Calculated properties

crystal & symmetry & case & theory & remark & result & measured \\
\hline
TiSnTaS$_6$ & - & 2D sheet & WC & - & D(E) averaged from about 0.2 eV below to about 0.2 eV above E$_F$ 0.200 states/eV per atom & - \\
ordered Cd$_{0.5}$Zn$_{0.5}$Te & R3m & at 2 GPa & bond-order (force field) & - & lowest optical-branch frequency at the BZ center (negative for an imaginary mode) 61.99 1/cm & - \\
ordered ZnS$_{0.5}$Se$_{0.5}$ & P3m1 & +4.5% uniaxial strain along [11-20], other dimensions held & PBEsol+D3(BJ) & - & E$_{strained}$ − E$_{unstrained}$ 14.00 meV per atom; uniaxial stress σ (positive in tension) 4.765 GPa & - \\
2H-CuInO$_2$ & - & +3% uniaxial strain along [0001] & AM05 & doubtful & uniaxial stress σ (positive in tension) 7.399 GPa & - \\
ordered Sn$_{0.125}$Ge$_{0.125}$Si$_{0.75}$ & P$\bar{4}$2m & at 2 GPa & r2SCAN & - & average volume per atom 21.6 A^3/atom & - \\
Ga5ScN6 & R3 & - & r2SCAN & - & lowest optical-branch frequency at the BZ center (negative for an imaginary mode) 144.4 1/cm; mean clamped-ion dielectric constant 5.642; direction-averaged n(0) 2.375; optical birefringence (extraordinary minus ordinary) 0.041 & - \\
wurtzite GaAs & P63mc & - & Tersoff (force field) & - & average volume per atom 22.6 A^3/atom & GaAs (F-43m): volume = 22.59 Å³/atom (diffraction) \\
brannerite-type ZnV$_2$O$_6$ & C2/m & -3.6% uniaxial strain along [010] & r2SCAN & - & lattice constant a 9.443 Å; unit-cell edge length b 3.371 Å; c 6.781 Å; volumetric mass density 4.349 g/cc; mean distance to the closest neighbouring atom 1.739 Å; minimum first-shell coordination distance d$_{min}$ of V 1.668 Å & ZnV2O6 (C2/m): a = 9.245, b = 3.528, c = 6.573 Å (powder XRD, on the paper's own axes); unstrained ZnV2O6 (C2): density = 4350 kg/m³ \\